First-principles data

CeFeCoP2 (I-4m2) / r²SCAN / atomic volume: 15 Å^3/atom
AuCdCuZn (F-43m) / PBEsol / atomic volume: 15 Å^3/atom
W2HgZn3O8 (P1) / r²SCAN / atomic volume: 14 Å^3/atom
LaZnAl (Imm2), -2% biaxial strain in the (001) plane / r²SCAN / atomic volume: 22 Å^3/atom
nickel monoboride (C2/m) / PET-OMat-S (machine-learned potential) / atomic volume: 9 Å^3/atom; vs lab value: NiB (Cmcm): volume 8.02 Å³/atom (diffraction)
hexagonal lanthanum oxide, +0.75% uniaxial deformation along [1-100] / r²SCAN / atomic volume: 16 Å^3/atom; vs lab value: unstrained La2O3 (Ia-3): volume 18.62 Å³/atom (diffraction)
Ca2HgNBi (P4/mmm) / PET-OMAD-S (machine-learned potential) / atomic volume: 22 Å^3/atom
cesium pentafluoroaluminate (P4/mmm) / LDA / atomic volume: 19 Å^3/atom; vs lab value: Cs2AlF5 (Pmn21): volume 19.29 Å³/atom (295 K, diffraction)
CuNa4RbO2Se (P4/mmm) / LDA / atomic volume: 21 Å^3/atom
palladium monogermanide (P2_13) / HSE12s / atomic volume: 16 Å^3/atom; vs lab value: PdGe (Pnma): volume 15.75 Å³/atom (diffraction)
cadmium cyanamide (R-3m) / PET-OMAD-S (machine-learned potential) / atomic volume: 13 Å^3/atom; vs lab value: volume 13.10 Å³/atom (diffraction)
W5MoTa4 (P4/mmm) / PET-OMAD-S (machine-learned potential) / atomic volume: 16 Å^3/atom
InCoNiSc (F-43m) / PBEsol / atomic volume: 15 Å^3/atom
rhombohedral barium titanate, biaxially strained by +0.8% in the (0001) plane / r²SCAN / atomic volume: 13 Å^3/atom; vs lab value: unstrained BaTiO3 (R3m): volume 12.84 Å³/atom (diffraction)
TaNbAsP (Imm2) / PBEsol / atomic volume: 16 Å^3/atom
BiAl6Ba2Sb (Amm2) / PBEsol / atomic volume: 26 Å^3/atom